First-principles data

DFT-PBEsol predicts that CaF2-type nickel disilicide ((110) plane strained biaxially by +2%) has a D(E) averaged from about 0.2 eV below to about 0.2 eV above EF of 0.309 states/eV per atom, an average vF of 6.505 10⁵ m/s, an E(ε) − E(0) of 7.543 meV per atom and an average in-plane normal stress (+ tensile, − compressive) of 4.654 GPa.
DFT-PBEsol predicts that rock-salt aluminum phosphide (space group No. 225) has a volume per atom of 16 Å³ per atom.
DFT-PBEsol gives Li4ZrTiSi2O10 (space group P4mm) (+1.2% biaxial strain in the (001) plane) a hole effective mass mh* harmonically averaged over directions of 1.502 m_0, an E(ε) − E(0) of 1.748 meV per atom and an average in-plane normal stress (+ tensile, − compressive) of 2.257 GPa.
DFT-PBEsol gives Ti2AgAl5 (space group P2) a formation energy of -0.2 eV/atom.
SCC-DFTB (tight binding) gives hexagonal diamond silicon a volume per atom of 20 Å³ per atom. In the lab, Si (Fd-3m) shows a volume of 20.02 Å³/atom (298 K, diffraction).
DFT-PBEsol predicts that alpha-Ti (space group P63/mmc) has a crystallographic density Dx of 4.763 g/cm³, a mean nearest-neighbour distance of 2.837 Å, an a-axis lattice constant of 2.900 Å, a c-axis length of 4.581 Å and an average Ti-site bond length (12 nearest neighbors) of 2.869 Å. As measured, it has a density of 4508 kg/m³ (hexagonal) and a = 2.95, c = 4.688 Å (A3 (hcp)).
DFT (LDA) predicts that rutile TiO2 (space group P42/mnm) has a relative permittivity εr (electronic contribution, averaged over directions) of 8.050 and an orientationally averaged refractive index in the long-wavelength limit of 2.837. Experiment gives it an electronic permittivity of 7.33 (rutile, low temperature) and a refractive index of 2.903 (rutile, at 589 nm, higher of two principal indices).
GFN1-xTB (tight binding) predicts that tetragonal Ge2SiSn (space group No. 115) (-3% axial strain along [100] at fixed cross-section) has a lowest zone-centre optic mode frequency (negative when imaginary) of 37.28 cm^-1.
SevenNet-l3i5 (machine-learned potential) gives RuCo5Cu (space group P-6m2) (+1.2% shear strain between [0001] and [1-100]) an E(ε) − E(0) of 0.351 meV per atom and a tangential stress of 0.807 GPa.
r2SCAN+D3(BJ) predicts that trigonal Se6SnTaZr (space group No. 156) has a formation energy of -0.9 eV/atom.
DFT-PBEsol gives monoclinic Fe2Ni5 (space group No. 12) ((001) plane strained biaxially by +3%) an a-axis lattice constant of 8.423 Å, a unit cell dimension b of 2.535 Å, a c-axis length of 7.166 Å, a crystallographic density Dx of 8.817 g/cm³, a mean nearest-neighbour distance of 2.438 Å and a shortest Ni–neighbor distance in the first coordination shell of 2.416 Å.
DFT-PBE gives orthorhombic CNTiW (space group No. 25) a D(E) averaged from about 0.2 eV below to about 0.2 eV above EF of 0.644 states/eV per atom and an average vF of 2.490 10⁵ m/s.